Calculated properties

Compound  Symmetry  Case  Method  Remark  Result  experimental value
Ba$_{2}$AgAu$_{4}$As$_{3}$  No. 115  on the lattice of Ba2AgAu4Sb3  rSCAN  -  density of states within about 0.2 eV of the Fermi level 0.331 states/eV per atom  -
Zr2TiAu  P4/mmm  -  r2SCAN  -  density 8.853 g/cm³; mean distance to the nearest neighbour 3.000 Å; lattice constant a 3.151 Å; lattice constant c 8.074 Å; mean distance from the Au site to its 12 nearest neighbours 3.046 Å  -
Li2PbGeS3Se  Cm  +2% biaxial strain in the (010) plane, other dimensions held  PBEsol  -  mean electronic relative permittivity 8.030; long-wavelength refractive index (mean over directions) 2.834  -
ordered Mg$_{0.2}$Zn$_{0.8}$Se  No. 160  -  r2SCAN  -  mean electron mass 0.14 electron masses  -
B2 RhAl  Pm-3m  -2% uniaxial strain along [110]  PET-OMat-S (machine-learned potential)  -  energy relative to the unstrained cell 4.178 meV/atom; uniaxial stress, positive in tension -4.873 GPa  -
HfSi$_{2}$Ge$_{3}$N$_{8}$  No. 12  -  PBEsol  -  volume 10.0 Å³ per atom  -
HfGeAs  No. 129  -  PBEsol  -  density of states within about 0.2 eV of the Fermi level 0.342 states/eV per atom; shear modulus (Hill average) 78.88 GPa; Young's modulus (Hill average) 195.6 GPa; elastic constant C11 234.3 GPa; elastic constant C12 75.84 GPa; elastic constant C13 64.50 GPa  -
RuRh  No. 123  -  rSCAN  -  density of states within about 0.4 eV of the Fermi level 1.075 states/eV per atom  -
Zr$_{4}$RuCu  No. 65  +1% biaxial strain in the (100) plane  HSE06  -  lowest optical phonon at the zone centre (negative if imaginary) 104.2 cm⁻¹  -
ordered Ta$_{0.5}$Nb$_{0.5}$MoP$_{2}$  No. 38  -  AM05  -  density of states within about 0.2 eV of the Fermi level 0.442 states/eV per atom  -
HfIrCu  No. 63  +1.6% biaxial strain in the (010) plane, other dimensions held  vdW-DF3-opt1  -  calculated band gap 0.00 eV  -
La$_{3}$TaO$_{7}$  No. 20  -  HSE06  -  calculated band gap 5.29 eV  La3TaO7 (orthorhombic weberite, Cmcm): band gap 4.6 eV
LaBiFe2O6  R32  -  BEEF-vdW  -  volume 12.1 Å³ per atom  -
ordered Mg$_{0.5}$Cd$_{0.5}$O  No. 122  -  HSE06  -  calculated smallest direct gap 2.662 eV  -
half-Heusler TiPtGe  -  -1.6% biaxial strain in the (001) plane  r2SCAN  -  lowest optical phonon at the zone centre (negative if imaginary) 194.7 cm⁻¹  -
HfTiMnPt  No. 99  -  HSE06  -  energy of formation -0.36 eV per atom  -
AgHg2GaSe4  I-42m  -  r2SCAN  -  density 6.823 g/cm³; mean distance to the nearest neighbour 2.518 Å; lattice constant a 6.096 Å; lattice constant c 11.72 Å; mean distance from the Hg site to its 4 nearest neighbours 2.678 Å  -
2H-WS2  P63/mmc  +2.25% shear strain between [11-20] and [0001]  MACE-MPA-0+D3(BJ) (machine-learned potential)  without LO-TO splitting  top optical phonon 441 cm⁻¹  unstrained WS2 (P63/mmc): highest zone-centre phonon 438.3 cm⁻¹ (powder, 300 K, infrared reflectance)
VPd$_{2}$  No. 71  -  HSE06  -  calculated band gap 0.00 eV  -
BaRhCoSb2  I-4m2  -  LDA  -  net moment 0.27 μB per atom  -
ordered Mg$_{0.25}$Cd$_{0.5}$Zn$_{0.25}$Te  No. 8  -  HSE06  -  volume 33.3 Å³ per atom  -
W$_{2}$TaAl$_{3}$  No. 65  -  PET-OMat-S (machine-learned potential)  without LO-TO splitting  top optical phonon 340 cm⁻¹  -
2H-SiC  P63mc  +1.2% uniaxial strain along [1-100]  r2SCAN  -  calculated smallest direct gap 4.383 eV  unstrained SiC (cubic, F-43m): smallest direct gap 6.0 eV (300 K)
CaZnP  C2/m  +2% uniaxial strain along [010]  LDA  -  energy relative to the unstrained cell 1.732 meV/atom; uniaxial stress, positive in tension 1.429 GPa  -